Calculated properties

Al6Sb5As (No. 6) was studied in PBE (remark: doubtful: it includes the strain energy of another functional's geometry), where its ΔHf equals -0.22 eV atom⁻¹.

Within r2SCAN, BaSrV3O9 (Cc) is found to have a net magnetization of 0.07 μB per atom.

Within LDA, Na2LiScCl6 (No. 225) is found to have a calculated Eg (direct) of 3.620 eV.

Within PBE, tantalum (No. 229) is found to have a DOS near EF (about ±0.2 eV) of 1.354 states/eV per atom and a Fermi velocity averaged over the Fermi surface of 5.845 10⁵ m/s.

Within PET-MAD-S 1.6 (machine-learned potential), Li2InAlSe4 (No. 82) is found to have a ΔHf of -1.16 eV atom⁻¹.

NiAs-type molybdenum mononitride (No. 194) was studied in PBE, where its volume equals 10.2 Å³/atom. In experiments on MoN (P63mc), the volume is 10.01 Å³/atom (diffraction).

Within PBE, Na2YAuCl6 (No. 225) (at a pressure of 4 GPa) is found to have a volume of 27.0 Å³/atom.

BaSrZr2O6 (No. 123) was studied in r2SCAN (remark: doubtful: it includes the strain energy of another functional's geometry), where its ΔHf equals -3.61 eV atom⁻¹.

titanium dioxide (No. 136) (cell parameters taken from GeO2) was studied in PBEsol, where its static k value equals 83.5. In experiments on unstrained TiO2 (rutile, P42/mnm), the static permittivity is 100 (298 K).

Within SevenNet-0 (machine-learned potential), In6PAs3Sb2 (P3m1) (-2.4% biaxial strain in the (0001) plane) is found to have a volume of 24.5 Å³/atom.

Ge2C (P3m1) was studied in LDA, where its volume equals 14.3 Å³/atom.

Within MACE-MPA-0 (machine-learned potential), ordered Si0.5Sn0.5 (No. 186) is found to have a volume of 27.4 Å³/atom.

Al7As4Sb3 (No. 160) (-3% isotropic strain within the (0001) plane) was studied in MACE-MPA-0+D3(BJ) (machine-learned potential), where its strain energy Es equals 19.22 meV atom⁻¹ and its mean biaxial stress (tension positive) equals -4.180 GPa.

ordered Hf0.5Zr0.5O2 (No. 125) was studied in PBE, where its calculated VBM–CBM gap equals 3.91 eV.

Within PBEsol, ordered AlP0.25As0.75 (No. 215) is found to have a volume of 22.3 Å³/atom.

Within WC, HgS (P63mc) (started as P63mc (form 2)) (remark: doubtful: it includes the strain energy of another functional's geometry) is found to have a total energy with respect to the P63mc structure (form 1) of 0.18 meV atom⁻¹.

Within LDA, a 2D slab of CdSeMoO6 (biaxial in-plane strain ε = +1.5%) is found to have a conduction band minimum below the vacuum level of 5.48 eV.

Within PBEsol, InAl3As3Sb (Ima2) is found to have a ΔHf of -0.27 eV atom⁻¹.

LiRhPtBi (No. 216) (at a pressure of 6 GPa) was studied in WC (remark: doubtful: the average over energy may be far from the value at the Fermi level itself, and can even change the other way), where its DOS near EF (about ±0.2 eV) equals 0.872 states/eV per atom.

AuCoSn2 (No. 146) was studied in PET-OMat-S (machine-learned potential), where its incompressibility equals 96 GPa.

Within LAK, CrMnPGe (No. 8) (-2% uniaxial strain parallel to [100]) (remark: doubtful) is found to have a net magnetization of 0.00 μB per atom.

Within SevenNet-0 (machine-learned potential), HfN (P63/mmc) is found to have an incompressibility of 273 GPa. Experimentally, HfN (rock salt, Fm-3m) has a bulk modulus of 306 GPa.

zinc-blende mercury telluride (-1.6% uniaxial strain parallel to [110]) was studied in PBE, where its lowest optical phonon frequency at Γ (imaginary shown as negative) equals 97.05 cm⁻¹.

Within PBE, tungsten phosphide (No. 225) is found to have a volume of 15.3 Å³/atom. In experiments on WP (Pnma), the volume is 14.39 Å³/atom (diffraction).